DFT results

hexagonal CePdSb (P6_3/mmc) / PBEsol / polycrystalline shear wave velocity 1.935 km s⁻¹ / elastic-constant Debye temperature TD 226.2 K
8H-SiC (P63mc), at 7.5 GPa / r2SCAN / V/N 10.0 Å^3/atom [measured: SiC (8-layer polytype, P63mc) at ambient pressure: volume 10.34 Å³/atom (diffraction)]
monoclinic In2Ga2N3As (Pm) / PBEsol / B0 116 GPa
trigonal AgAlSe2 (P3m1), uniaxial [1-100] strain of +1.5%, laterally clamped / r2SCAN / energy relative to the unstrained structure 1.549 meV per atom / axial stress under uniaxial loading (tensile positive) 1.512 GPa
cubic MnIrCoGe (F-43m) / r2SCAN-L / mean density of states in a window of roughly ±0.2 eV centred on EF 0.268 states/eV per atom / ⟨vF⟩ 5.847 10⁵ m/s / spin polarization around the Fermi energy 93.46 % / highest spin magnetic moment among all atomic sites 3.417 Bohr magnetons
trigonal Ga2AlBP4 (P3m1) / HSE06 / calculated Eg (direct) 1.449 eV
orthorhombic Al2In2PAsSb2 (Fmm2) / r2SCAN / Al–neighbour distance averaged over the 4 closest atoms 2.564 angstrom
trigonal Pt7Ni2 (P-31m) / PBEsol / mean density of states in a window of roughly ±0.2 eV centred on EF 1.586 states/eV per atom / spin polarization around the Fermi energy -40.17 % / isotropic shear modulus μ (Hill approximation) 91.10 GPa / VRH Young's modulus 245.7 GPa / stiffness matrix element C11 414.6 GPa / stiffness matrix element C12 211.0 GPa
Ta2WMoSe8 (P3m1) / optB88-vdW / formation energy per atom -0.71 eV per atom
trigonal Ta2C (P-31m) / PET-OMAD-S (machine-learned potential) / minimum optical phonon frequency ω_min at the Γ point (imaginary modes negative) 107.0 1/cm
tetragonal HfNi6Sn (P4/mmm) / LDA / V/N 12.1 Å^3/atom
Co2ZrGe2 (I4/mmm), -1.6% biaxial strain in the (110) plane / PBEsol / minimum optical phonon frequency ω_min at the Γ point (imaginary modes negative) 148.0 1/cm
Ga3Al3P4Bi2 (Pmm2), on the lattice of Ga3Al3P4Sb2 / DD-RSH-CAM / calculated bandgap 0.79 eV
orthorhombic ordered PbGe0.5Sn0.5 (Pmm2), pressure: 4.5 GPa / PBEsol / V/N 31.6 Å^3/atom
trigonal MgHg2Zn3Te6 (P3m1), ε_[0001] = -3.6%, uniaxial / r2SCAN (remark: without LO-TO splitting) / highest Γ-point phonon frequency 282 1/cm
monoclinic Hg2Ag3 (C2/m) / HSE06 / formation energy per atom 0.00 eV per atom